Calculated properties

| formula | space group | case | theory | remark | result | experimental value |
|---|---|---|---|---|---|---|
| ordered Pd3In0.5Al0.25Ga0.25 | I4/mmm, no. 139 | - | SevenNet-l3i5 (machine-learned potential) | - | lowest ω_opt(Γ) (< 0 if imaginary) 31.12 cm⁻¹ | - |
| Pd6Au5Ag | P2/m, no. 10 | - | r2SCAN | - | atomic volume 16.1 Å3/atom | - |
| NaLiPb2S3 | Cm, no. 8 | - | WC | - | me* 0.41 m₀ | - |
| CaCu2Se2 | P-3m1, no. 164 | - | WC | - | theoretical minimum direct band gap 0.529 eV | - |
| VMnCoNi | Pmmm | - | MACE-MPA-0 (machine-learned potential) | - | atomic volume 11.4 Å3/atom | - |
| Al4SnSiS2 | I-4 | - | HSE06 | - | atomic volume 23.1 Å3/atom | - |
| Y2Cr2Si3 | C2/m, no. 12 | - | PET-OMat-S (machine-learned potential) | - | modulus of rigidity (Hill average) 31.42 GPa; Hill Young's modulus EH 84.49 GPa; VRH Poisson's ratio 0.345; longitudinal wave velocity of the polycrystalline aggregate 5.378 km/s; vt (polycrystal) 2.619 km/s; ΘD (elastic) 328.5 K | - |
| SiBiTe3 | R-3 | - | PBEsol+D3(BJ) | doubtful | me* 0.09 m₀ | - |
| Fr3HI2 | P-3m1, no. 164 | - | HSE06 | - | formation energy -1.13 eV atom⁻¹ | - |
| dizirconium silicide (Zr2Si) | P4/nmm, no. 129 | - | PET-MAD-S 1.6 (machine-learned potential) | - | atomic volume 19.8 Å3/atom | Zr2Si (I4/mcm): volume = 19.29 Å³/atom (diffraction) |
| SnCl2F | I4/mmm, no. 139 | at 2 GPa | GLLB-SC | - | theoretical minimum direct band gap 2.902 eV | - |
| Sr5Ca | P4/mmm | - | r2SCAN | - | atomic volume 53.6 Å3/atom | - |
| La3NbO7 | Pnma | +2.4% biaxial strain in the (100) plane | r2SCAN | without LO-TO splitting | highest optical phonon frequency at Γ 835 cm⁻¹ | - |
| InScZnO4 | R3m | - | PBEsol | - | theoretical bandgap 1.77 eV | - |
| MoCd12 | Im-3 | - | OFR2 | - | density of electronic states g(E) within roughly 0.4 eV on either side of the Fermi level 0.444 states/eV per atom | - |
| Al2CuInO5 | P3m1, no. 156 | at the lattice parameters of Sc2CuInO5 | TASK | - | magnetic moment per atom 0.01 μB per atom | - |